Simulation summary

According to vdW-DF2, Sr2GaNbO6 (Fm-3m) has a formation enthalpy of -3.0 eV atom⁻¹.

According to r2SCAN-L, Hf2TaWSi2 (P-4m2) has a volume per atom of 17 Å³ per atom.

At the LDA level, As4 S1 Se1 Te4 (P2/m) shows a ΘD (elastic) of 232.1 K.

At the BLYP+U level, AlVO4 (F-43m) (-1% biaxial strain in the (001) plane) shows a strain energy Es of 1.002 meV/atom and an average in-plane stress (σxx + σyy)/2 (tensile > 0) of -0.736 GPa.

Experiment gives Ni2Si (Pnma) a formation enthalpy of -141 kJ/mol (thermochemical value of Oelsen and Samson-Himmelstjerna). At the LDA level, θ-dinickel silicide shows a formation enthalpy of -0.6 eV atom⁻¹.

At the r²SCAN level, As1 C1 Ti2 (R3m) shows a calculated density of 5.716 g cm⁻³, a mean nearest-neighbor separation of 2.270 Å, a lattice parameter a of 3.162 Å, a c of 18.38 Å and a shortest interatomic distance involving Ti of 2.135 Å.

At the LDA level, Al2 Mg1 Se4 (I4̄2m) shows a calculated bandgap of 2.0 eV.

According to HSE06, VZn (P21/m) has a volume per atom of 14 Å³ per atom.

At the r²SCAN level, Ir1 Si2 (Cmce) shows a resistivity ρ at 300 K of 16 micro-ohm cm.

At the N12-SX level, As2 Ga3 In2 P3 (R3m) shows a calculated minimum vertical band gap of 1.112 eV.

According to PBEsol, C4 Ca1 Hg1 N4 S4 (I4̄) has a volume per atom of 20 Å³ per atom.

At the PBEsol level, Hg1 Rb2 Sn1 Te4 (I4̄2m) shows a formation enthalpy of -0.4 eV atom⁻¹.

At the PBEsol level, TaRe2MoP4 (P3m1) shows a bulk modulus K of 245 GPa.

According to PET-OMat-S (machine-learned potential), As2 Ca2 Sr1 (P3̄m1) (remark: without LO-TO splitting) has a highest optical phonon frequency at Γ of 207 cm-1.

At the r²SCAN level, Al1 Mg1 Pd1 Pt1 (F4̄3m) shows a lattice parameter a of 6.186 Å, a calculated density of 9.899 g cm⁻³ and a mean nearest-neighbor separation of 2.679 Å.

At the r²SCAN level, Cd1 Mg1 S4 Zn2 (R3m) (-1.2% uniaxial strain along [11-20]) shows a volume per atom of 22 Å³ per atom.